{"compound": "Ba5BiAsO2", "space_group": "Cm", "method": "DFT-HSE06", "formation energy per atom [eV per atom]": -1.79}
{"compound": "AuTaCl6", "space_group": "R-3", "method": "DFT-HSE06", "calculated minimum direct band gap [eV]": 2.222}
{"compound": "ScInPo2", "space_group": "P-3m1", "method": "DFT-PBEsol", "C13 [GPa]": 27.89, "C33 [GPa]": 64.33, "C44 [GPa]": 24.43, "Hill-averaged Poisson ratio": 0.284, "longitudinal wave speed c_L in a polycrystal [km/s]": 2.823, "polycrystalline shear wave velocity [km/s]": 1.550}
{"compound": "iridium (Ir)", "method": "DFT-HSE06", "DOS within ~0.2 eV of E_F [states/eV per atom]": 0.661, "mean Fermi velocity ⟨v_F⟩ [10⁵ m/s]": 10.36}
{"compound": "NbNi3", "space_group": "P21/m", "method": "DFT-PBEsol", "calculated band-gap energy [eV]": 0.00}
{"compound": "Na2HgMnCl6", "space_group": "R3", "system": "spins antiparallel between neighbouring (0001) planes", "method": "DFT-r2SCAN", "max. atomic spin moment m_s [μ_B]": 4.506, "energy referenced to the solution from a ferromagnetic initial guess [meV per Mn atom]": -7.43}
{"compound": "LaMoN3", "space_group": "Ama2", "method": "DFT-HSE06", "calculated minimum direct band gap [eV]": 1.920, "median photon energy of the optical transitions [eV]": 5.979}
{"compound": "NbPt2Se4Te2", "space_group": "Cm", "system": "uniaxial strain ∥ [010]: -0.5%", "method": "r2SCAN+rVV10", "longest Se–neighbour distance in the first coordination sphere [Å]": 2.663, "average Poisson strain [%]": 0.224}
{"compound": "MnAl6Ge2", "space_group": "P-62m", "system": "at the lattice parameters of MnAl6Si2", "method": "DFT-PBEsol", "bulk modulus [GPa]": 113}
{"compound": "magnesium tetraboride (MgB4)", "space_group": "Pnma", "system": "-1.2% equibiaxial strain in (100)", "method": "DFT-r2SCAN", "mean atomic volume [Å^3/atom]": 8.7, "expt.": "unstrained MgB4 (Pnma): volume = 9.04 Å³/atom (diffraction)"}
{"compound": "ScGa6As7", "space_group": "R3m", "method": "DFT-HSE06", "calculated band-gap energy [eV]": 1.39}
{"compound": "tin selenide (SnSe)", "space_group": "I4/mmm", "method": "DFT (LDA)", "mean atomic volume [Å^3/atom]": 26.5, "expt.": "SnSe (Fm-3m): volume = 27.27 Å³/atom (diffraction)"}
{"compound": "ZrSeTe", "space_group": "C2", "method": "r2SCAN+D3(BJ)", "DOS within ~0.4 eV of E_F [states/eV per atom]": 0.155, "relative energy vs. C2/m ordering [meV atom⁻¹]": 6.396}
{"compound": "InGa3As2Bi2", "space_group": "Pmm2", "method": "DFT-r2SCAN", "formation energy per atom [eV per atom]": -0.16}
{"compound": "Sr4ZnO5", "space_group": "I4/m", "method": "MVS", "m_e* [mₑ]": 0.40}
{"compound": "Hf6CoSe2", "space_group": "P-62m", "method": "DFT-HSE06", "remark": "without LO-TO splitting", "highest optical phonon frequency at Γ [cm⁻¹]": 226}
{"compound": "In2Ga2AsSb3", "space_group": "R-3m", "system": "uniaxial strain ∥ [0001]: -1.5%", "method": "DFT-r2SCAN", "average Poisson strain [%]": 0.591}
{"compound": "Cd4MgO5", "space_group": "I4/m", "method": "DFT-r2SCAN", "theoretical density [g/cc]": 7.370, "mean distance to the closest neighbouring atom [Å]": 2.226, "length of lattice vector a [Å]": 7.335, "c-axis length [Å]": 4.640, "average distance from the Mg site to its 5 nearest neighbors [Å]": 2.183}
{"compound": "C2H8ClN5O", "space_group": "P-1", "system": "6 GPa", "method": "B3PW91", "calculated band-gap energy [eV]": 5.87}
{"compound": "ScZrSnN", "space_group": "P-6m2", "system": "at the lattice parameters of ScTiSnN", "method": "DFT-r2SCAN", "mean distance to the closest neighbouring atom [Å]": 2.384, "average distance from the Zr site to its 3 nearest neighbors [Å]": 2.263}
{"compound": "Rb3NaAu2Sb2", "space_group": "Pm", "method": "SevenNet-0 (machine-learned potential)", "remark": "doubtful: it relaxed to a cell whose proportions differ from the given one's by over 8%", "mean atomic volume [Å^3/atom]": 36.1}
{"compound": "2H-tantalum disulfide", "space_group": "P63/mmc", "method": "DFT (LDA)", "mean atomic volume [Å^3/atom]": 18.3, "expt.": "volume = 19.18 Å³/atom (diffraction)"}
{"compound": "Pb7S2Se2Te3", "space_group": "R-3m", "method": "MACE-MPA-0 (machine-learned potential)", "C44 [GPa]": 31.52, "Hill-averaged Poisson ratio": 0.281, "longitudinal wave speed c_L in a polycrystal [km/s]": 3.028, "polycrystalline shear wave velocity [km/s]": 1.671, "θ_D^el [K]": 175.6}
{"compound": "RbTaBr3", "space_group": "P63/mmc", "method": "DFT-r2SCAN", "formation energy per atom [eV per atom]": -1.20}